Computed values

Au₄HfPd₄ [I4/mmm, no. 139] was studied in PET-MAD-S 1.6 (machine-learned potential) (remark: without LO-TO splitting), where its highest optical phonon frequency at Γ equals 174 1/cm.

Mg₃PtSi₂Y₃ [P6̄2m, no. 189] was studied in PET-OMat-S (machine-learned potential) (remark: without LO-TO splitting), where its highest optical phonon frequency at Γ equals 308 1/cm.

Within rVV10, ZrSn2Se6 [P-31m] (remark: doubtful: it relaxed to a cell whose proportions differ from the given one's by over 8%; without LO-TO splitting) is found to have a highest optical phonon frequency at Γ of 217 1/cm.

Within PET-OMat-S (machine-learned potential), Bi₂Pd₄Sr [P4₂/mnm, no. 136] (remark: without LO-TO splitting) is found to have a highest optical phonon frequency at Γ of 160 1/cm.

Within MACE-MPA-0 (machine-learned potential), AlInSe₂ [I4/mcm, no. 140] (remark: without LO-TO splitting) is found to have a highest optical phonon frequency at Γ of 381 1/cm.

Within DFT-PBEsol, Mg₂RaS₃ [Immm, no. 71] (remark: without LO-TO splitting) is found to have a highest optical phonon frequency at Γ of 339 1/cm.

Within PET-MAD-S 1.6 (machine-learned potential), Ag₂CdS₄Si [I4̄2m, no. 121] (remark: without LO-TO splitting) is found to have a highest optical phonon frequency at Γ of 494 1/cm.

VNb2TaO8 [Imm2] was studied in DFT-PBEsol (remark: not the ground state; doubtful; without LO-TO splitting), where its highest optical phonon frequency at Γ equals 699 1/cm.

Within PET-MAD-S 1.6+D3(BJ) (machine-learned potential), S₅TeZr₃ [P31m, no. 157] (remark: without LO-TO splitting) is found to have a highest optical phonon frequency at Γ of 314 1/cm.

CoHf₂Sn [P2₁/m, no. 11] was studied in SevenNet-0 (machine-learned potential) (remark: doubtful: it relaxed to a cell whose proportions differ from the given one's by over 8%; without LO-TO splitting), where its highest optical phonon frequency at Γ equals 175 1/cm.

AgCa₂In [Fm3̄m, no. 225] was studied in DFT-r2SCAN (remark: without LO-TO splitting), where its highest optical phonon frequency at Γ equals 186 1/cm.

Within PET-OMat-S (machine-learned potential), Ag₆Au₅Zn [Immm, no. 71] (remark: without LO-TO splitting) is found to have a highest optical phonon frequency at Γ of 147 1/cm.

Within DFT-PBEsol, As₃In₆P₂Sb [P2/m, no. 10] (remark: without LO-TO splitting) is found to have a highest optical phonon frequency at Γ of 211 1/cm.

Within DFT-PBEsol, BaSr2RhO5 [Immm] (remark: doubtful; without LO-TO splitting) is found to have a highest optical phonon frequency at Γ of 715 1/cm.

Within DFT-PBEsol, Ni₃Sn₂ [R3̄m, no. 166] (remark: without LO-TO splitting) is found to have a highest optical phonon frequency at Γ of 271 1/cm.

Within DFT-PBEsol, BaGdO₃ [R3̄c, no. 167] (remark: without LO-TO splitting) is found to have a highest optical phonon frequency at Γ of 565 1/cm.

Within PET-MAD-S 1.6 (machine-learned potential), AlCu₆Zn₅ [Cmmm, no. 65] (remark: without LO-TO splitting) is found to have a highest optical phonon frequency at Γ of 296 1/cm.

C₂Nb₂Ti [C2/c, no. 15] was studied in DFT-PBEsol (remark: without LO-TO splitting), where its highest optical phonon frequency at Γ equals 685 1/cm.

AgAlCu₂ [P4mm, no. 99] was studied in DFT-PBEsol (remark: without LO-TO splitting), where its highest optical phonon frequency at Γ equals 281 1/cm.

Within PET-MAD-S 1.6 (machine-learned potential), CuGa₂Ti₆ [P6̄2m, no. 189] (remark: without LO-TO splitting) is found to have a highest optical phonon frequency at Γ of 269 1/cm.

AgAuK₂Te₂ [P6̄m2, no. 187] was studied in MACE-MPA-0 (machine-learned potential) (remark: without LO-TO splitting), where its highest optical phonon frequency at Γ equals 144 1/cm.

Within SevenNet-0 (machine-learned potential), AsKO₆Se [P312, no. 149] (remark: without LO-TO splitting) is found to have a highest optical phonon frequency at Γ of 693 1/cm.

Co5Si [P4/mmm] was studied in PET-OMat-S (machine-learned potential) (remark: without LO-TO splitting), where its highest optical phonon frequency at Γ equals 363 1/cm.

Ti2RhSi2 [C2/m] was studied in PET-OMat-S (machine-learned potential) (remark: without LO-TO splitting), where its highest optical phonon frequency at Γ equals 476 1/cm.

NiSiTa [R3̄m, no. 166] was studied in MACE-MPA-0 (machine-learned potential) (remark: without LO-TO splitting), where its highest optical phonon frequency at Γ equals 310 1/cm.

Within DFT-PBEsol, Al₄Cr₂Zr [I4/mmm, no. 139] (remark: without LO-TO splitting) is found to have a highest optical phonon frequency at Γ of 414 1/cm.

Ca2MnO4 [Pbam] was studied in MACE-MPA-0 (machine-learned potential) (remark: without LO-TO splitting), where its highest optical phonon frequency at Γ equals 566 1/cm.

Al₄CuIr₂ [R3̄m, no. 166] was studied in DFT-PBEsol (remark: without LO-TO splitting), where its highest optical phonon frequency at Γ equals 365 1/cm.

orthorhombic perovskite InO₃Y was studied in DFT-PBEsol (remark: without LO-TO splitting), where its highest optical phonon frequency at Γ equals 613 1/cm. When InO3Y (P63cm) is measured, the highest zone-centre phonon is 611 cm⁻¹ (powder, 295 K, Raman).

Within DFT-PBEsol, Fe₄NbPt₅ [P4/mmm, no. 123] (remark: without LO-TO splitting) is found to have a highest optical phonon frequency at Γ of 264 1/cm.

CsK₂O₄Os [I4̄m2, no. 119] was studied in MACE-MPA-0 (machine-learned potential) (remark: without LO-TO splitting), where its highest optical phonon frequency at Γ equals 753 1/cm.

MgScZnIn [F-43m] was studied in DFT-PBEsol (remark: without LO-TO splitting), where its highest optical phonon frequency at Γ equals 221 1/cm.